First-principles data

When vanadium disulfide (space group R3m) (-2.4% uniaxial strain along [1-100]) is calculated with SCAN+rVV10, the net moment is 0.32 μB per atom.
When VTiS3Se (space group P3m1) is calculated with SCAN+rVV10, the net moment is 0.17 μB per atom.
We ran HSE06 on LaCo2Ga2B (space group P4/mmm) (+2.25% shear strain between [100] and [001]) and found that its net moment is 0.35 μB per atom.
We ran PBEsol+SOC on Cr2AlC (space group C2/m) and found that its net moment is 0.33 μB per atom.
We ran r²SCAN on YNiO3 (space group R-3c) (on the lattice of LaNiO3) and found that its net moment is 0.20 μB per atom.
We ran PBEsol+SOC on MoCuAl2 (space group P4/mmm) and found that its net moment is 0.07 μB per atom.
We ran r²SCAN on AgNi (space group Pm-3m) and found that its net moment is 0.15 μB per atom.
When L12-ordered Ni3Co is calculated with vdW-DF-cx, the net moment is 0.89 μB per atom. In the lab, Ni3Co (alloy, Fm-3m) shows a saturation moment per atom of 0.9625 μB (magnetic induction).
When MnFe2Si (space group Fm-3m) (+3.6% shear strain between [110] and [001]) is calculated with optB86b-vdW, the net moment is 0.75 μB per atom. In experiments on unstrained MnFe2Si (L21, Fm-3m), the saturation moment per atom is 0.44 μB (spontaneous magnetisation at 4.2 or 5 K).
We ran OFR2 on TiNi2Pb (space group Fm-3m) (on the lattice of TiNi2Sn) and found that its net moment is 0.00 μB per atom.
We ran OFR2 on TiRuNiAl (space group F-43m) (on the lattice of TiFeNiAl) and found that its net moment is 0.00 μB per atom.
When NiC2N2S2 (space group P-1) is calculated with MS1, the net moment is 0.00 μB per atom.
When Mn2CoB2 (space group Cmmm) is calculated with r2SCAN+rVV10, the net moment is 1.38 μB per atom.
We ran r²SCAN on Mn7Ir (space group I4/mmm) (remark: doubtful) and found that its net moment is 0.49 μB per atom.
When Gd3Te2Se (space group P-3m1) is calculated with r²SCAN (remark: not the ground state), the net moment is 3.59 μB per atom.
When ZrCr2Mn (space group F-43m) (on the lattice of TiCr2Mn) is calculated with AM05, the net moment is 0.00 μB per atom.